* ScNbO4 [P-4m2]: SevenNet-0 (machine-learned potential) ΔH$_{f}$ -2.9 eV per atom
* cubic BN [Fm$\bar{3}$m, No. 225]: PET-OMat-S (machine-learned potential) (remark: doubtful: it includes the strain energy of another functional's geometry) ΔH$_{f}$ 0.5 eV per atom [expt.: BN (hexagonal, P63/mmc): formation enthalpy -254.4 kJ/mol (298 K)]
* orthorhombic ordered W$_{0.75}$Mo$_{0.25}$Se$_{2}$ [Pmm2, No. 25]: LDA (remark: doubtful: it includes the strain energy of another functional's geometry) ΔH$_{f}$ -0.6 eV per atom
* orthorhombic Pd$_{2}$CuAgNi$_{2}$ [Amm2, No. 38]: r2SCAN (remark: doubtful: it includes the strain energy of another functional's geometry) ΔH$_{f}$ 0.3 eV per atom
* monoclinic ordered MoS$_{0.25}$Se$_{1.75}$ [Pm, No. 6]: PBE+D3(BJ) ΔH$_{f}$ -0.7 eV per atom
* orthorhombic Ir$_{4}$YSrC$_{4}$ [F222, No. 22]: PBE (remark: doubtful: it includes the strain energy of another functional's geometry) ΔH$_{f}$ 0.1 eV per atom
* KLaTi2O6 [Amm2]: RPBE (remark: doubtful: it includes the strain energy of another functional's geometry) ΔH$_{f}$ -2.9 eV per atom
* tetragonal ordered Al$_{0.25}$Sc$_{0.5}$In$_{0.25}$N [P4/mmm, No. 123]: r2SCAN (remark: doubtful: it includes the strain energy of another functional's geometry) ΔH$_{f}$ -1.3 eV per atom
* trigonal ReSnS$_{3}$Se [P3m1, No. 156]: r2SCAN+rVV10 (remark: doubtful: it includes the strain energy of another functional's geometry) ΔH$_{f}$ -0.2 eV per atom
* cubic Mo$_{2}$RbO$_{6}$ [Fd$\bar{3}$m, No. 227]: PW91 (remark: doubtful: it includes the strain energy of another functional's geometry) ΔH$_{f}$ -2.1 eV per atom
* Al6P4SbAs [Pm]: PBEsol ΔH$_{f}$ -0.4 eV per atom
* HfTi3CN [Amm2]: PET-OMAD-S (machine-learned potential) ΔH$_{f}$ -1.1 eV per atom
* trigonal Ni$_{5}$Pt [P$\bar{3}$m1, No. 164]: r2SCAN (remark: doubtful: it includes the strain energy of another functional's geometry) ΔH$_{f}$ 0.0 eV per atom
* cubic PbBa$_{3}$S$_{4}$ [Pm$\bar{3}$m, No. 221]: PBEsol ΔH$_{f}$ -1.7 eV per atom
* cubic RePb$_{2}$InO$_{6}$ [Fm$\bar{3}$m, No. 225]: PBEsol ΔH$_{f}$ -1.3 eV per atom
* monoclinic SnPbAg$_{2}$S$_{4}$ [C2/m, No. 12]: LDA ΔH$_{f}$ -0.4 eV per atom
* trigonal InGa$_{2}$As$_{2}$Bi [P3m1, No. 156]: WC ΔH$_{f}$ -0.1 eV per atom
* MgH2SO5 [C2/c]: r2SCAN ΔH$_{f}$ -1.8 eV per atom [expt.: formation enthalpy -1613 kJ/mol (298.15 K, solution calorimetry)]
* hexagonal SnP [P$\bar{6}$m2, No. 187]: PBE+D3 (remark: doubtful: it includes the strain energy of another functional's geometry) ΔH$_{f}$ 0.1 eV per atom
* orthorhombic TaLa$_{3}$O$_{7}$ [Cmmm, No. 65]: SCAN (remark: doubtful: it includes the strain energy of another functional's geometry) ΔH$_{f}$ -3.7 eV per atom
* trigonal Al$_{2}$GaAsSb$_{2}$ [P3m1, No. 156]: SevenNet-0 (machine-learned potential) ΔH$_{f}$ -0.3 eV per atom
* tetragonal Sn$_{3}$Au [I4/mmm, No. 139]: PBEsol ΔH$_{f}$ 0.0 eV per atom
* orthorhombic ScCsSeTe [Fmmm, No. 69]: PBEsol ΔH$_{f}$ -1.4 eV per atom
* AgInTe2 [P3m1]: PET-OMat-S (machine-learned potential) ΔH$_{f}$ -0.2 eV per atom [expt.: AgInTe2 (I-42d): formation enthalpy -115 kJ/mol (at 298 K, by electromotive force measurements)]